Computed values

| Crystal | Symmetry | Case | Theory | Remark | Result | experiment |
|---|---|---|---|---|---|---|
| Mg2Sn2GeO8 | C2/m | - | r²SCAN | - | crystallographic density Dx 5.011 g cm⁻³; avg. NN distance rNN 1.940 Å; unit cell dimension a 12.98 Å; lattice parameter b 3.103 Å; lattice constant c 9.834 Å; β angle of the conventional unit cell 125.5 ° | - |
| ordered Sc₀.₇₅In₀.₂₅N | No. 11 | -1.5% uniaxial deformation along [100] | SCAN | - | mh* (harmonic average over directions) 0.538 m0 | - |
| ordered Ta₀.₅Nb₂.₅Mo₃Al₂ | No. 5 | +2.4% biaxial strain parallel to (001) | SevenNet-l3i5 (machine-learned potential) | - | cell volume per atom 17.0 Å^3/atom | - |
| ordered SrHf₀.₅Zr₀.₅O₃ | No. 87 | - | GGA-PBEsol | doubtful | mh* (harmonic average over directions) 2.323 m0 | - |
| cubic niobium monocarbide | - | +0.8% biaxial strain parallel to (001) | GGA-PBE | - | DOS near EF (about ±0.2 eV) 0.379 states/eV per atom; average vF 7.913 10⁵ m/s; strain energy per atom 3.060 meV per atom; direction-averaged in-plane stress σip (positive for tension) 5.617 GPa | - |
| manganese antimonide (MnSb) | No. 194 | initialized in the wurtzite phase | GGA-PBEsol | - | cell volume per atom 24.7 Å^3/atom | volume 21.42 Å³/atom (diffraction) |
| L11 PtCu | - | +1% uniaxial deformation along [0001] | GGA-PBE | - | DOS near EF (about ±0.2 eV) 0.434 states/eV per atom; average vF 7.446 10⁵ m/s; strain energy per atom 1.180 meV per atom; tension-positive uniaxial stress 2.557 GPa | - |
| anatase titanium dioxide | - | - | DFT-LDA | - | lowest zone-center optical phonon frequency (negative if imaginary) 156.5 cm⁻¹ | - |
| ordered In₀.₄Ga₀.₆Sb | No. 160 | - | r²SCAN+rVV10 | doubtful: it includes the strain energy of another functional's geometry | ΔEf -0.18 eV per atom | - |
| δ-tantalum nitride | - | - | SCAN | doubtful: it includes the strain energy of another functional's geometry | total energy per atom referenced to the wurtzite (B4) structure -26.92 meV per atom | - |
| TiVC₂ | No. 166 | +2% biaxial strain parallel to (112̄0) | TPSS | - | DOS near EF (about ±0.2 eV) 0.439 states/eV per atom; average vF 3.923 10⁵ m/s | - |
| ordered Sn₀.₅Ge₀.₅Sb₂Se₄ | - | 2D sheet | DFT-LDA | - | ionization energy 5.16 eV | - |
| MgLa2Ge2 | P4/mbm | -3% uniaxial strain along [110], other dimensions held | PET-OMat-S (machine-learned potential) | - | strain energy per atom 8.186 meV per atom; tension-positive uniaxial stress -3.420 GPa | - |
| B₂AsSb | No. 115 | -1% biaxial strain parallel to (001) | GGA-PBE | - | cell volume per atom 15.8 Å^3/atom | - |
| ZrMoC2 | R-3m | - | GGA-PBE | - | crystallographic density Dx 7.592 g cm⁻³; avg. NN distance rNN 2.238 Å; unit cell dimension a 3.193 Å; lattice constant c 15.69 Å; mean Mo-site bond distance (CN = 6) 2.214 Å | - |
| cadmium zirconate (CdZrO₃) | No. 221 | - | MACE-MPA-0 (machine-learned potential) | - | lowest zone-center optical phonon frequency (negative if imaginary) -182.3 cm⁻¹ | - |
| La2CrO4 | I4/mmm | - | SevenNet-l3i5 (machine-learned potential) | - | cell volume per atom 14.5 Å^3/atom | - |
| Cu₃In₂GaSe₆ | No. 115 | +1% biaxial strain parallel to (001) | PBE0 | - | computed minimum direct energy gap 1.351 eV | - |
| ordered Cd₀.₇₅Mg₀.₂₅Se₀.₅Te₀.₅ | No. 156 | - | GGA-PBE | - | CBM effective mass 0.09 m0 | - |
| ordered PtGe₀.₅Si₀.₅ | No. 31 | - | SCAN | doubtful: it includes the strain energy of another functional's geometry | ΔEf -0.71 eV per atom | - |
| ordered Sn₀.₂Ge₀.₄Si₀.₄ | No. 160 | 4 GPa | GGA-PBE | - | relative volume change -5.591 % | - |
| ordered In₀.₆Al₀.₄As | No. 119 | - | GGA-PBEsol | - | mh* (harmonic average over directions) 0.073 m0 | - |
| InGa₂Al₃As₆ | No. 6 | +4.5% [010]/[001] shear strain | PET-MAD-S 1.6+D3(BJ) (machine-learned potential) | - | strain energy per atom 5.051 meV per atom; shear stress σs 1.528 GPa | - |
| triniobium tin (Nb₃Sn) | No. 221 | - | GGA-PBEsol | - | DOS near EF (about ±0.2 eV) 1.028 states/eV per atom | - |